Q: What does PET-OMat-S+D3(BJ) (machine-learned potential) give for orthorhombic Mg2SnGeN4 (space group Pmn2_1)?
A: The lowest optical phonon at the zone centre (negative if imaginary) is 99.65 cm⁻¹.

Task: estimate the PET-OMAD-S (machine-learned potential) result for Ag5In (space group P-62m).
Answer: bulk modulus 106 GPa

Q: What does r2SCANh give for half-Heusler HfPtGe (space group F-43m)?
A: The calculated smallest direct gap is 2.079 eV.

Q: What does rMS-RPBEl give for TaRuIrAl (space group Pmmm)?
A: The formation energy is -0.65 eV/atom.

Task: estimate the DFT (PBEsol) result for RuGa2 (space group P4/mmm).
Answer: formation energy -0.31 eV/atom
As measured, RuGa2 (Fddd) has a formation enthalpy of -123 kJ/mol (powder, high-temperature direct synthesis calorimetry).

Q: What does r2SCAN meta-GGA give for tetragonal Zn2SnSiN4 (space group I-4) (-1% biaxial strain in the (001) plane)?
A: The lattice constant a is 4.543 Å, the lattice constant c is 9.036 Å, the density is 5.941 g/cm³, the mean distance to the nearest neighbour is 1.862 Å, the shortest distance from Si to its first shell of neighbours is 1.753 Å and the longest distance from Si to its first shell of neighbours is 1.753 Å.

Task: estimate the r2SCAN meta-GGA result for ScGe (space group Cmcm).
Answer: longest distance from Ge to its first shell of neighbours 3.037 Å

Task: estimate the DFT (PBEsol) result for tetragonal MoAl2 (space group P4/mmm).
Answer: volume 18.7 Å³/atom